Calculated properties

Formula & Space group & System & lab value & Functional & Result \\
\hline
hexagonal BiSnRh$_{2}$ & P$\bar{6}$m2, #187 & - & - & r2SCAN & calculated energy band gap 0.0 eV \\
NbW8 & R-3 & (10-11) surface & - & r2SCAN & surface energy σ 3.8 J/m2 \\
orthorhombic MoW$_{2}$NbB$_{4}$ & Amm2, #38 & (113) facet & - & r2SCAN & surface energy σ 3.2 J/m2 \\
Sr2MgWO6 & I4/m & - & - & r2SCAN & atomic volume 12 Å3/atom \\
orthorhombic AlCu$_{8}$Si$_{2}$ & Immm, #71 & (010) facet, slab: large & - & r2SCAN & DFT-r2SCAN CH$_{3}$ adsorption energy 0.34 eV \\
Ta2Ni3Se8 & Pbam & - & - & r²SCAN+rVV10 & atomic volume 21 Å3/atom \\
orthorhombic silver(I) sulfide (Ag$_{2}$S) & Cmcm, #63 & (102) facet & - & r2SCAN & surface energy σ 0.3 J/m2 \\
V8GaC4 & C2/m & neutral Ga vacancy & - & r2SCAN & vacancy-induced change in total magnetic moment 0.00 μ_B \\
monoclinic SnCd$_{7}$Hg$_{8}$O$_{16}$ & C2/m, #12 & - & - & HSE06 & density ρ 8.72 g/cm³; energy above the convex hull of competing phases 44 meV atom⁻¹ \\
orthorhombic barium metatantalate (BaTa$_{2}$O$_{6}$) & Imma, #74 & - & BaTa2O6 (hexagonal, P6/mmm): density = 7.65 g/cm³ (experimental density) & r2SCAN & density ρ 6.69 g/cm³; E$_{coh}$ 7.05 eV/atom \\
tetragonal GaPd$_{2}$LaSi & P4/nmm, #129 & (100) facet & - & r2SCAN & surface energy σ 1.2 J/m2 \\
rutile-type ruthenium oxide & - & - & - & PBEsol & magnetic moment 0.0 μB/atom \\
tetragonal Tl$_{3}$Sr$_{5}$ & I4/mcm, #140 & - & - & r2SCAN & max. atomic moment 0.20 μ_B; spontaneous magnetization 0.00 T; modulus of the electron spin polarization P(E$_{F}$) 0.00 %; min(E$_{non}$-FM) − E$_{FM}$ -8 meV per magnetic atom \\
orthorhombic AsPO$_{4}$ & Pnma, #62 & (100) facet & - & band alignment in G0W0 (on r²SCAN's bands) & quasiparticle ionisation energy (IE) from G_0W_0 11.34 eV; electron affinity χ at the G_0W_0 level 3.48 eV \\
Tl3TaSe4 & I-43m & - & - & r2SCAN & density ρ 7.26 g/cm³; energy above the convex hull of competing phases -61 meV atom⁻¹; E$_{coh}$ 3.75 eV/atom \\
Ti2ZnN & Cmcm & (001) surface & - & r2SCAN & work function Φ 3.9 eV \\
GaPO4 & C2221 & - & volume = 13.89 Å³/atom (diffraction) & SCAN & atomic volume 14 Å3/atom \\
FeB-type zirconium monosilicide & - & (210) facet & - & RPBE & DFT-RPBE adsorption energy E$_{ad}$ of molecularly adsorbed N$_{2}$ -0.34 eV \\
Ti3P-type Ta$_{3}$Si & - & - & - & PBEsol & bulk modulus B 220 GPa \\
CoTh5Se4 & I4/m & - & - & r2SCAN & atomic volume 26 Å3/atom \\
perovskite GaLuO$_{3}$ & Pnma, #62 & (112) facet & - & r2SCAN & ionisation energy 6.6 eV \\
monoclinic InHgCuTe$_{3}$ & Cm, #8 & - & - & HSE06 & calculated lowest direct bandgap 0.49 eV \\
alpha-molybdic oxide & Pnma, #62 & - & - & G0W0 with the Bethe-Salpeter equation (from r²SCAN) & lowest direct exciton energy (G0W0+BSE) 3.67 eV; calculated binding energy of the exciton associated with the optical gap 1.00 eV \\
orthorhombic Sn$_{7}$CoLa$_{3}$ & Amm2, #38 & (011) facet, non-spin-polarized & - & r²SCAN+rVV10 & surface energy σ 1.0 J/m2 \\
monoclinic Bi$_{2}$AsSe$_{2}$ & C2/m, #12 & - & - & r²SCAN+rVV10 & density ρ 7.78 g/cm³; energy above the convex hull of competing phases 17 meV atom⁻¹; E$_{coh}$ 3.00 eV/atom \\
wurtzite zinc telluride & P6$_{3}$mc, #186 & - & ZnTe (P63mc): band gap = 2.3 eV (nanostructure, micro-photoluminescence of single nanowires at room temperature) & r²SCAN+rVV10 & calculated lowest direct bandgap 1.85 eV \\
triclinic ZnCd$_{7}$Mg$_{8}$O$_{16}$ & P$\bar{1}$, #2 & - & - & r²SCANh & formation energy from the elements -2.1 eV/atom \\
SmCu2Ga2 & P4/nmm & - & - & r2SCAN & atomic volume 17 Å3/atom \\
tetragonal SnGa$_{16}$Zn$_{7}$Ge$_{8}$N$_{32}$ & I$\bar{4}$2m, #121 & - & - & r²SCANh & magnetic moment 0.0 μB/atom \\
Nd2CuO4-type PdLa$_{2}$O$_{4}$ & - & - & - & r2SCAN & formation energy from the elements -2.8 eV/atom \\
tetragonal SnRu$_{2}$U$_{2}$ & P4/mbm, #127 & non-spin-polarized & - & r2SCAN & density ρ 13.48 g/cm³; E$_{coh}$ 5.65 eV/atom; electronic DOS g(E$_{F}$) 0.721 per eV per atom \\
hexagonal Ir$_{3}$Ca$_{5}$O$_{12}$ & P$\bar{6}$2m, #189 & - & - & r2SCAN & density ρ 6.57 g/cm³; energy above the convex hull of competing phases -27 meV atom⁻¹; E$_{coh}$ 5.45 eV/atom; electronic DOS g(E$_{F}$) 0.15 per eV per atom \\